Calculated properties

Calculations on MoCrO5S (Pm) with r²SCAN+rVV10 (remark: doubtful) yield a mean electron mass of 4.52 electron masses. Calculations on a neutral C-on-Co antisite defect (CCo) in CoC2N2S2 (#12) (28-atom simulation cell, with respect to the elemental phases) with rev-vdW-DF2 (remark: doubtful) yield a defect formation energy of 4.72 eV. With MACE-MPA-0 (machine-learned potential), we obtain for a neutral O vacancy (site 2 of 6) in MgZnO2 (Cm) (36-atom cell, from the pure elements) a defect formation energy of 5.98 eV. Calculations on In substituting for Zn (site 1 of 3) in 6H-ZnSe (P63mc) (1 in 18) with GGA-PBE (remark: doubtful: it includes the strain energy of another functional's geometry) yield a substitution energy of 1.32 eV. With GGA-PBE, we obtain for a neutral W-on-Hf antisite in HfWN2 (P-6m2) (36-atom cell) a mean outward shift of the defect site's first shell of neighbours of -0.080 Å and a largest shift of a host atom of 0.086 Å. With r²SCAN, we obtain for Ni substituting for Fe in FeSb3 (Im-3) (1 in 8) (remark: doubtful) a density of states within about 0.4 eV of the Fermi level of 0.397 states/eV per atom, a spin polarisation near the Fermi level of -78.50 % and a net spin moment of the cell of 5.984 μB. Calculations on GaAlNAs(11-20) surface (#156) (t_film = 5.4 Å) with SevenNet-0 (machine-learned potential) yield a surface energy of 0.28 J/m². Calculations on a Hf substitutional on Cr (HfCr) in CrH2 (chromium hydride) (#225) (1 out of 8) with AM05 (remark: not the ground state; doubtful) yield a net spin moment of the cell of 6.832 μB. With HSEsol, we obtain for a (110) slab of Sc4InN5 (scandium indium nitride) (#12) (t_film = 12.1 Å) an ionization potential of 4.46 eV. Experimentally, RuSi (P213) has a band gap of 0.31 eV (activated resistivity). With PBE0, we obtain for FeSi-type RuSi (#198) a calculated widest gap near the Fermi level of 1.613 eV and a calculated gap between filled and empty levels of 1.613 eV. Calculations on NiPdPt4Ge3 (Pm) with SevenNet-l3i5 (machine-learned potential) yield a bulk modulus of 162 GPa. With GGA-PBE, we obtain for rocksalt BP a density of states within about 0.4 eV of the Fermi level of 0.343 states/eV per atom.